Computed values

GGA-PBEsol gives Zn₂Cs (Imma) (remark: without LO-TO splitting) a top optical phonon of 270 cm⁻¹. GGA-PBEsol gives AuSrGe₃ (I4mm) a lowest optical phonon at the zone centre (negative if imaginary) of 69.91 cm⁻¹, a resistivity from phonons at 300 K (in the basal plane) of 17.08 μΩ cm, a resistivity from phonons at 300 K (along c) of 91.23 μΩ cm, an electron-phonon coupling constant λ of 0.505 and an electrons' mean free path at 300 K of 8.494 nm. HSE12s predicts that BiKF₄ (I4₁/amd) (remark: without LO-TO splitting) has a top optical phonon of 423 cm⁻¹. HSE predicts that TiNaKRbOF₅ (Imm2) (remark: without LO-TO splitting) has a top optical phonon of 909 cm⁻¹. r²SCAN gives VRb₂F₄ (I4/mmm) a mean electron mass of 0.52 electron masses. HSE gives Cd₃ZnSSe₂Te (Cm) a shortest distance from Te to its first shell of neighbours of 2.666 Å and a longest distance from Te to its first shell of neighbours of 2.817 Å. r²SCAN gives CaBa₃Se₄ (Pm3̄m) a mean electron mass of 0.42 electron masses. r²SCAN predicts that Bi₄Al₃In (P3m1) has an elastic constant C44 of 17.99 GPa, a Poisson's ratio (Hill average) of 0.277, a longitudinal speed of sound in a polycrystal of 3.353 km/s, a transverse speed of sound in a polycrystal of 1.861 km/s and an elastic Debye temperature of 190.9 K. r2SCAN+D3(BJ) predicts that Nb₂S₃O (Pm) has a density of 4.464 g/cm³, a mean distance to the nearest neighbour of 2.264 Å, a lattice constant a of 5.588 Å, a lattice constant b of 3.254 Å, a lattice constant c of 6.303 Å and a β of the conventional cell of 104.7 °. r²SCAN predicts that spinel Mg₂SiO₄ (+2% (110) biaxial strain) has a static permittivity of 8. Experimentally, unstrained Mg2SiO4 (forsterite, Pnma) has a static permittivity of 6.3 (commercial microwave dielectric ceramic). HSE gives ZnCd₃STe₃ (R3m) (+3% equibiaxial strain in (112̄0), other strain components zero) a lowest optical phonon at the zone centre (negative if imaginary) of 28.83 cm⁻¹. BEEF-vdW predicts that BiTe (Fm3̄m) (lattice fixed to that of InTe) (remark: without LO-TO splitting) has a top optical phonon of 113 cm⁻¹. Experimentally, BiTe (P-3m1) has a highest zone-centre phonon of 128 cm⁻¹ (film, Raman at room temperature). GGA-PBEsol predicts that Zn₄ScSr (Pmmm) has a density of 5.598 g/cm³, a mean distance to the nearest neighbour of 2.669 Å, a lattice constant a of 3.320 Å, a lattice constant b of 4.424 Å, a lattice constant c of 7.958 Å and a mean distance from the Sr site to its 14 nearest neighbours of 3.207 Å. r²SCAN predicts that PdZrGeSi (Pmn2₁) has a volume of 17 Å³ per atom. HSE predicts that PdNa₂C₂ (P3̄m1) (uniaxial strain ∥ [0001]: -1.2%) has a mean transverse strain of 0.240 %. PET-OMat-S (machine-learned potential) gives MgInGaTe4 (I-4) (remark: without LO-TO splitting) a top optical phonon of 240 cm⁻¹. PBEsol+DMFT predicts that Pd₂ScAl₂ (C2/m) has a calculated band gap of 0.0 eV. GGA-PBEsol predicts that BiLaO₂Cl₂ (P4mm) has a volume of 19 Å³ per atom. HSE12s+SOC gives ZnAl (Cm) (lattice fixed to that of AlCu) a density of states within about 0.2 eV of the Fermi level of 0.305 states/eV per atom. r2SCANh predicts that AlIn₄P₄As (Imm2) has a volume of 25 Å³ per atom. r²SCAN gives W₃Ta (Immm) (+1% (001) biaxial strain) a volume of 17 Å³ per atom. RS-DDH gives Tl₃YAc₂Te₆ (C2/m) (+1% (010) biaxial strain) a calculated smallest direct gap of 2.174 eV. BLYP gives FeZr₃O (Pm3̄m) (remark: not the ground state) a density of states within about 0.2 eV of the Fermi level of 1.054 states/eV per atom, a spin polarisation near the Fermi level of -25.51 % and a largest spin moment on one atom of 2.704 μB. rVV10 gives TiHf₂Te₆ (C2/m) a volume of 30 Å³ per atom.